Calculations on Co2Cl3I3 (Amm2) with DFT (PBE) (remark: doubtful: it includes the strain energy of another functional's geometry) yield a formation enthalpy of -0.41 eV/atom.

Calculations on Pb₂SnTiO₆ (P4/mmm) with DFT (r2SCAN) yield a formation enthalpy of -2.03 eV/atom.

Calculations on MgCd2Hg3Se6 (P3m1) with SevenNet-l3i5 (machine-learned potential) yield a formation enthalpy of -0.51 eV/atom.

Calculations on Al₆Se₅S (Cm) with PET-OMat-S+D3(BJ) (machine-learned potential) yield a formation enthalpy of -0.69 eV/atom.

Calculations on Sn3Ge4Si3 (Cm) with DFT (r2SCAN) yield a formation enthalpy of 0.09 eV/atom.

Calculations on Zr₂CP (P4/mmm) with DFT (PBEsol) yield a formation enthalpy of -0.93 eV/atom.

Calculations on GeS (P6₃/mmc) with DFT (LDA) yield a formation enthalpy of -0.27 eV/atom. Experimentally, GeS (orthorhombic, Pnma) has a formation enthalpy of -69 kJ/mol.

Calculations on Nb2Ti3N5 (Immm) with DFT (PBE) yield a formation enthalpy of -1.51 eV/atom.

With DFT (LDA), we obtain for Pt2Co2SiGe3 (Pm) a formation enthalpy of -0.43 eV/atom.

With DFT (r2SCAN), we obtain for cubic GeTe (remark: doubtful: it includes the strain energy of another functional's geometry) a formation enthalpy of 0.00 eV/atom. In the lab, GeTe (R3m) shows a formation enthalpy of -49.5 kJ/mol, or -0.2565 eV/atom (powder, 298 K).

Calculations on CaMnCoP2 (I-4m2) with SevenNet-0 (machine-learned potential) yield a formation enthalpy of -0.83 eV/atom.

With DFT (PBEsol), we obtain for half-Heusler HfNiSi a formation enthalpy of -0.85 eV/atom.

With MACE-MPA-0 (machine-learned potential), we obtain for Zn2SeTe (R-3m) a formation enthalpy of -0.31 eV/atom.

Calculations on ordered W₀.₅Mo₀.₅Se₃ (P4mm) with DFT (r2SCAN) (remark: doubtful: it includes the strain energy of another functional's geometry) yield a formation enthalpy of 0.09 eV/atom.

Calculations on SbSI (Pnma) (initial structure: Pnma) with PBE+D3(BJ) yield a formation enthalpy of -0.54 eV/atom. Experimentally, SbSI (phase not stated) has a formation enthalpy of -25.4 kcal/mol (vapour pressure measurement).

With PBEsol+D3(BJ), we obtain for In₂BP₂As (P3m1) (remark: doubtful: it includes the strain energy of another functional's geometry) a formation enthalpy of 0.20 eV/atom.

Calculations on TaSnS4 (P2/m) with SevenNet-0 (machine-learned potential) (remark: doubtful: it includes the strain energy of another functional's geometry) yield a formation enthalpy of -0.69 eV/atom.

Calculations on Sr₂BiTaO₆ (P4/mmm) with LAK (remark: doubtful: it includes the strain energy of another functional's geometry) yield a formation enthalpy of -2.57 eV/atom.

Calculations on ordered Ti₀.₅Hf₀.₅SnO₄ (P1̄) with DFT (PBEsol) yield a formation enthalpy of -2.54 eV/atom.

Calculations on Li₂Mg₃As₂Te (P4/mmm) with DFT (PBE) yield a formation enthalpy of -0.56 eV/atom.

Calculations on In₅AlSb₆ (Cm) with DFT (PBE) yield a formation enthalpy of -0.12 eV/atom.

With DFT (PBEsol), we obtain for Na₂TaOsO₆ (R3̄) a formation enthalpy of -2.01 eV/atom.

With PET-OMat-S (machine-learned potential), we obtain for C₂Si₃ (C2/m) a formation enthalpy of 0.29 eV/atom.

Calculations on Mn3Sn (P63/mmc) (spins ferromagnetic) with DFT (PBEsol) yield a formation enthalpy of 0.12 eV/atom.